First-principles data

bismuth copper fluoride (BiCuF$_6$) (space group R$\bar{3}$), double counting: following, kelvin: 600 by PBEsol+DMFT at 600 K, paramagnetic => band gap of the paramagnetic state from DMFT 4.3 eV, maximum persistent local magnetic moment along one axis in the paramagnetic state (DMFT) 1.8 μ_B, largest equal-time local moment along one axis in DMFT 1.87 μ_B
mercury chloride (Hg$_2$Cl) (space group I4/mmm) by r2SCAN+D3 => total magnetic moment per atom 0.00 Bohr magnetons per atom
2H-MoTe$_2$ by HSE06 => calculated smallest valence-to-conduction band separation at the same k-point 1.44 eV; vs experiment: smallest direct gap 1.06 eV (spectroscopic ellipsometry)
chromium platinum germanide (CrPt$_3$Ge) (space group P4/nmm) by PBE => ΔE$_f$ -0.35 eV per atom
Sr3Nb2O8 (space group R-3m) by PBE => mass per unit volume 4.56 g cm⁻³, decomposition energy ΔE$_d$ (compound minus competing phases) 30 meV atom⁻¹, E$_{coh}$ per atom 6.27 eV per atom
CsAuBrCl2 (space group I4/mcm) by r2SCAN+rVV10 => volume per atom 30.4 Å³ per atom
cesium gold chromium chloride (Cs$_2$AuCrCl$_6$) (space group Fm$\bar{3}$m) by r2SCAN+U+rVV10 => ΔE$_f$ -1.54 eV per atom
tungsten oxide (WO$_3$) (space group I23) by HSE06 => calculated bandgap energy 3.04 eV; vs experiment: WO3 (P21/c): band gap 2.8 eV (n-type)
rubidium rhodium oxide (Rb$_4$RhO$_4$) (space group I4/m) by r2SCAN => mass per unit volume 3.98 g cm⁻³, decomposition energy ΔE$_d$ (compound minus competing phases) -67 meV atom⁻¹, E$_{coh}$ per atom 3.47 eV per atom
EuAgAs (space group P63/mmc) by PBE => ΔE$_f$ -0.80 eV per atom
half-Heusler ZrCoBi by r2SCAN => ΔE$_f$ -0.42 eV per atom
RbTlTa2O6 (space group Fm-3m) by HSEsol => ΔE$_f$ -2.50 eV per atom